With DFT (r2SCAN), we obtain for LaAs (Pm-3m) a length of lattice vector a of 3.742 Å, a mass per unit volume of 6.779 g/cm^3 and an average nearest-neighbor distance of 3.240 Å.

Calculations on NbOI3 (C2) with r²SCAN+D3(BJ) yield a length of lattice vector a of 14.67 Å, a lattice parameter b of 3.936 Å, a c lattice constant of 12.65 Å, a mass per unit volume of 5.145 g/cm^3, an average nearest-neighbor distance of 2.369 Å and a lattice parameter β (conventional cell) of 120.1 degrees. Measurements on NbOI3 (C2) find a = 14.624, b = 3.991, c = 12.602 Å (X-ray diffraction, on the paper's own axes).

With DFT (r2SCAN), we obtain for ZnBiNO (P4/nmm) (at 12 GPa) a length of lattice vector a of 3.623 Å, a c lattice constant of 7.685 Å, a mass per unit volume of 10.02 g/cm^3, an average nearest-neighbor distance of 2.170 Å and a Zn-site bond length averaged over the 4 nearest neighbours of 2.104 Å.

Calculations on C5H4N2O2 (P21/m) (-1% uniaxial strain along [010]) with HSE06+D3 yield a length of lattice vector a of 5.985 Å, a lattice parameter b of 6.148 Å, a c lattice constant of 7.433 Å, a mass per unit volume of 1.626 g/cm^3, an average nearest-neighbor distance of 1.152 Å and a shortest N–neighbor distance in the first coordination shell of 1.323 Å. As measured, C5H4N2O2 (P21/m) has a = 6.008, b = 6.352, c = 7.483 Å (single crystal, 293 K, single-crystal X-ray diffraction, on the paper's own axes).

With rVV10, we obtain for TiCr2S6 (C2/m) (+0.75% uniaxial strain along [010]) a length of lattice vector a of 12.40 Å, a lattice parameter b of 3.423 Å, a c lattice constant of 8.058 Å, a mass per unit volume of 3.471 g/cm^3, an average nearest-neighbor distance of 2.373 Å and a shortest S–neighbor distance in the first coordination shell of 2.359 Å.

With hybrid DFT (HSE06), we obtain for In3AsS3 (Cm) (-1.5% biaxial strain in the (010) plane) a length of lattice vector a of 13.61 Å, a lattice parameter b of 4.105 Å, a c lattice constant of 7.051 Å, a mass per unit volume of 4.417 g/cm^3, an average nearest-neighbor distance of 2.462 Å and a shortest As–neighbor distance in the first coordination shell of 2.581 Å.

With DFT (r2SCAN), we obtain for Ca2Au2GaSn3 (Cm) (at 0.5 GPa) a length of lattice vector a of 11.42 Å, a lattice parameter b of 4.492 Å, a c lattice constant of 7.359 Å, a mass per unit volume of 7.990 g/cm^3, an average nearest-neighbor distance of 2.842 Å and an Au-site bond length averaged over the 9 nearest neighbours of 3.020 Å.

With DFT (r2SCAN), we obtain for ordered Ti0.5Zr0.5O2 (C2/m) (-3% uniaxial strain along [001]) a length of lattice vector a of 12.73 Å, a lattice parameter b of 3.887 Å, a c lattice constant of 6.611 Å, a mass per unit volume of 4.255 g/cm^3, an average nearest-neighbor distance of 1.912 Å and a shortest Ti–neighbor distance in the first coordination shell of 1.818 Å. Measurements on unstrained Ti0.5Zr0.5O2 (orthorhombic, Pbcn) find a density of 5.15 g/cm³ (theoretical density from unit cell).